{"compound": "Ta2TiCN2", "space_group": "Ama2", "method": "PBEsol", "formation energy from the elements [eV atom⁻¹]": -1.02}
{"compound": "Ti3TaAl4", "space_group": "C2", "method": "MACE-MPA-0 (machine-learned potential)", "formation energy from the elements [eV atom⁻¹]": -0.31}
{"compound": "YMgAl", "space_group": "Imma", "method": "HSE06", "formation energy from the elements [eV atom⁻¹]": -0.33}
{"compound": "FeNi2Ge", "space_group": "Fm-3m", "method": "r2SCAN", "formation energy from the elements [eV atom⁻¹]": -0.14, "measured": "FeNi2Ge (alloy, Pm-3m): formation enthalpy -103.2 kJ/mol, or -0.2674 eV/atom (high-temperature direct reaction calorimetry)"}
{"compound": "Zn3AlO4", "space_group": "I-42m", "method": "HSE06", "remark": "doubtful: it includes the strain energy of another functional's geometry", "formation energy from the elements [eV atom⁻¹]": -1.77}
{"compound": "KLi2BN2", "space_group": "I4/mmm", "method": "r²SCAN+D3(BJ)", "remark": "doubtful: it includes the strain energy of another functional's geometry", "formation energy from the elements [eV atom⁻¹]": -0.90}
{"compound": "Ta2GaSi", "space_group": "R3m", "method": "PBEsol", "formation energy from the elements [eV atom⁻¹]": -0.01}
{"compound": "Ni2AuSn", "space_group": "Fm-3m", "method": "BEEF-vdW", "formation energy from the elements [eV atom⁻¹]": -0.10}
{"compound": "LiZrCu4", "space_group": "F-43m", "method": "HSE06", "formation energy from the elements [eV atom⁻¹]": -0.05}
{"compound": "TiIrCoIn", "space_group": "F-43m", "method": "OFR2", "formation energy from the elements [eV atom⁻¹]": -0.47}
{"compound": "In4Bi", "space_group": "P-3m1", "method": "PBEsol+D3", "remark": "doubtful: it includes the strain energy of another functional's geometry", "formation energy from the elements [eV atom⁻¹]": 0.03}
{"compound": "RhPtAl2", "space_group": "P4/mmm", "method": "LDA", "remark": "doubtful: it includes the strain energy of another functional's geometry", "formation energy from the elements [eV atom⁻¹]": -1.02}
{"compound": "TaCuCo4", "space_group": "F-43m", "method": "r2SCAN", "formation energy from the elements [eV atom⁻¹]": -0.02}
{"compound": "TaTiW8", "space_group": "P-1", "method": "LDA", "remark": "doubtful: it includes the strain energy of another functional's geometry", "formation energy from the elements [eV atom⁻¹]": -0.07}
{"compound": "NaCaHgSb", "space_group": "F-43m", "method": "PBEsol+D3", "formation energy from the elements [eV atom⁻¹]": -0.70}
{"compound": "Ti2Al", "space_group": "P-62m", "method": "PBEsol", "formation energy from the elements [eV atom⁻¹]": -0.25}
{"compound": "Zr2VCN", "space_group": "C2", "method": "MACE-MPA-0 (machine-learned potential)", "formation energy from the elements [eV atom⁻¹]": -0.89}
{"compound": "ZrAgPdAu", "space_group": "Pmmm", "method": "LDA", "formation energy from the elements [eV atom⁻¹]": -0.31}
{"compound": "AgAl4", "space_group": "C2/m", "method": "PET-MAD-S 1.6 (machine-learned potential)", "formation energy from the elements [eV atom⁻¹]": 0.00}
{"compound": "Ca4Al3CoO10", "space_group": "C2", "method": "HSE06", "remark": "doubtful: it includes the strain energy of another functional's geometry", "formation energy from the elements [eV atom⁻¹]": -2.86}
{"compound": "MgZn2Se2Te", "space_group": "P3m1", "method": "PBEsol+D3(BJ)", "remark": "doubtful: it includes the strain energy of another functional's geometry", "formation energy from the elements [eV atom⁻¹]": -0.59}
{"compound": "BiRhCl6", "space_group": "C2", "method": "rVV10", "formation energy from the elements [eV atom⁻¹]": -0.98}
{"compound": "Y2InSn", "space_group": "Amm2", "method": "MS1", "formation energy from the elements [eV atom⁻¹]": -0.77}
{"compound": "BeCa2O3", "space_group": "Imm2", "method": "mBEEF", "formation energy from the elements [eV atom⁻¹]": -2.79}
{"compound": "CoAl2", "space_group": "Fm-3m", "method": "MACE-MPA-0 (machine-learned potential)", "formation energy from the elements [eV atom⁻¹]": -0.29}
{"compound": "In2GaN2As", "space_group": "P3m1", "method": "PBEsol", "formation energy from the elements [eV atom⁻¹]": 0.01}
{"compound": "Fe4Pt5", "space_group": "I4/mmm", "method": "LDA", "remark": "doubtful: it includes the strain energy of another functional's geometry", "formation energy from the elements [eV atom⁻¹]": -0.03}
{"compound": "Li2TiF6", "space_group": "P-31m", "method": "optB88-vdW", "remark": "doubtful: it includes the strain energy of another functional's geometry", "formation energy from the elements [eV atom⁻¹]": -3.46}
{"compound": "InSiO3", "space_group": "P-31m", "method": "SevenNet-0 (machine-learned potential)", "formation energy from the elements [eV atom⁻¹]": -1.92}
{"compound": "InGa2BAs4", "space_group": "Cm", "method": "MS1", "formation energy from the elements [eV atom⁻¹]": -0.11}
{"compound": "CoRh2Ir", "space_group": "I-4m2", "method": "PBEsol", "formation energy from the elements [eV atom⁻¹]": 0.03}
{"compound": "Ba2PbV6O18", "space_group": "C222", "method": "HSE06", "formation energy from the elements [eV atom⁻¹]": -2.54}